Crystal & Symmetry & Case & Theory & Remark & Highest phonon wavenumber at q = 0 (without LO–TO splitting) [cm-1] & measured \\
\hline
Cd2ZnTe3 & Imm2 & +1.5% uniaxial strain along [001], other dimensions held & bond-order (force field) & without LO-TO splitting & 228 & - \\
CoIrGeSi & Pmn2_1 & - & MACE-MPA-0 (machine-learned potential) & doubtful: it relaxed to a cell whose proportions differ from the given one's by over 8%; without LO-TO splitting & 433 & - \\
Ni4Al2BiSb & Pm & - & PET-OMat-S (machine-learned potential) & without LO-TO splitting & 315 & - \\
Pt3Mg3SnSb & Pmm2 & - & SevenNet-l3i5 (machine-learned potential) & doubtful: it relaxed to a cell whose proportions differ from the given one's by over 8%; without LO-TO splitting & 305 & - \\
HfNbC2 & P-6m2 & - & MACE-MPA-0 (machine-learned potential) & without LO-TO splitting & 608 & - \\
In2PBr & R3m & - & PBE+D3(BJ) & without LO-TO splitting & 328 & - \\
Sn2SiGeS8 & Pmmm & - & SevenNet-0 (machine-learned potential) & doubtful: it relaxed to a cell whose proportions differ from the given one's by over 8%; without LO-TO splitting & 511 & - \\
rhombohedral elemental antimony & R-3m & +2% biaxial strain in the (0001) plane & CHGNet 0.3.0 (machine-learned potential) & without LO-TO splitting & 68 & Sb (R-3m): highest zone-centre phonon 150 cm⁻¹ (at room temperature, by Raman spectroscopy, on crystalline antimony of 99.999% purity) \\
AgCuBr2 & R-3m & - & DFT-PBEsol & without LO-TO splitting & 145 & - \\
W2MoSi6 & C222 & -2% biaxial strain in the (010) plane & PET-OMAD-S (machine-learned potential) & without LO-TO splitting & 442 & - \\
CuAu-type LiBi & - & - & MACE-MPA-0 (machine-learned potential) & without LO-TO splitting & 236 & - \\
MgZn3Cl8 & Immm & - & PET-MAD-S 1.6+D3(BJ) (machine-learned potential) & without LO-TO splitting & 338 & - \\
LiGaAsCl & I2_12_12_1 & +1% biaxial strain in the (010) plane & DFT-PBE & without LO-TO splitting & 316 & - \\
tungsten mononitride & P-6m2 & on the lattice of TaN & DFT-PBE & without LO-TO splitting & 413 & - \\
ScGaAl2Se6 & R3 & - & MACE-MPA-0 (machine-learned potential) & without LO-TO splitting & 270 & - \\
Hg2SSe & R3m & - & Stillinger-Weber (force field) & without LO-TO splitting & 339 & - \\
CoFe3 & P4/mmm & - & DFT-PBEsol & without LO-TO splitting & 288 & - \\
MgLu2O4 & I4/mmm & - & MACE-MPA-0 (machine-learned potential) & without LO-TO splitting & 878 & - \\
Al2B3N4As & Cm & - & PET-OMAD-S (machine-learned potential) & without LO-TO splitting & 1005 & - \\
Co2AgAl & P-6m2 & - & SevenNet-0 (machine-learned potential) & without LO-TO splitting & 270 & - \\
SnSi4C5 & I-4m2 & - & PET-OMAD-S (machine-learned potential) & without LO-TO splitting & 857 & - \\
CsSbP2 & Fd-3m & - & DFT-PBEsol & without LO-TO splitting & 344 & - \\
caesium peroxide & Immm & at 2 GPa & DFT-PBE & without LO-TO splitting & 806 & CsO (Immm) at ambient pressure: highest zone-centre phonon 742.5 cm⁻¹ (powder, Raman) \\
ZnGeN2 & R3m & +0.8% biaxial strain in the (0001) plane & DFT-PBE & without LO-TO splitting & 717 & unstrained ZnGeN2 (Pna21): highest zone-centre phonon 785.9 cm⁻¹ (single crystal, polarized micro-Raman) \\
HfWCGe & R3m & - & MACE-MPA-0 (machine-learned potential) & without LO-TO splitting & 482 & - \\
CuSbTe2O8 & Pm & - & MACE-MPA-0 (machine-learned potential) & without LO-TO splitting & 738 & - \\
Fe6CoMnNi2 & P4mm & - & MACE-MPA-0 (machine-learned potential) & without LO-TO splitting & 259 & - \\
molybdenum(IV) selenide & - & sheet, -0.5% biaxial strain in its plane & GFN1-xTB (tight binding) & without LO-TO splitting & 304 & - \\
magnesium germanium nitride & R-3m & - & DFT-PBEsol & without LO-TO splitting & 670 & - \\
Ag3In & P-3m1 & +2.4% biaxial strain in the (0001) plane & DFT-PBEsol & without LO-TO splitting & 167 & - \\
CoSe & P63/mmc & at 3 GPa & PET-OMat-S (machine-learned potential) & without LO-TO splitting & 236 & - \\
SiCl3 & C2/m & - & rev-vdW-DF2 & without LO-TO splitting & 597 & - \\